Computed values

Hf$_2$AlB$_6$ (No. 191) was studied in the RPA on formation and cohesion (on r2SCAN's orbitals), where its RPA cohesive energy equals 6.15 eV atom⁻¹ and its formation energy from exact exchange plus RPA correlation (EXX+RPA) equals -0.649 eV atom⁻¹.
Within r2SCAN, Heusler Cu$_2$MnSn(331) surface is found to have a work function of 4.2 eV.
LiPtZn$_3$(110) surface (No. 198) was studied in r2SCAN, where its work function equals 4.0 eV.
TaO (Pm-3m) was studied in PBEsol, where its cell volume per atom equals 12 A^3/atom. In experiments on TaO (Fm-3m), the volume is 10.81 Å³/atom (diffraction).
matlockite-type calcium chloride fluoride was studied in r2SCAN, where its cell volume per atom equals 17 A^3/atom. Experiment gives it a volume of 17.23 Å³/atom (diffraction).
Hg$_4$TeS$_3$(230) surface (No. 31) was studied in r2SCAN+rVV10, where its γ$_{surf}$ equals 0.3 J/m2.
Within r2SCAN, Na$_2$MgGeTe$_4$ (No. 121) is found to have a density of 4.50 g/cc, an energy relative to competing phases of 34 meV per atom and an energy of cohesion of 2.83 eV atom⁻¹.
LaNiGa(010) surface (No. 62) (spin-unpolarized) was studied in r2SCAN, where its work function equals 3.2 eV.
Cs$_2$SiO$_2$(OH)$_2$ (No. 15) was studied in r2SCAN, where its ΔE$_f$ equals -2.0 eV atom⁻¹.
chalcopyrite silver indium diselenide (No. 122) was studied in r2SCAN, where its bulk modulus B equals 51 GPa. When it is measured, the bulk modulus is 42 GPa (chalcopyrite).
Within r2SCAN, KVN2 (Fd-3m) is found to have a density of 2.84 g/cc and an energy of cohesion of 4.68 eV atom⁻¹.
AgInSiS$_4$ (No. 82) was studied in an optimally tuned hybrid with spin-orbit coupling, where its calculated energy band gap equals 3.5 eV.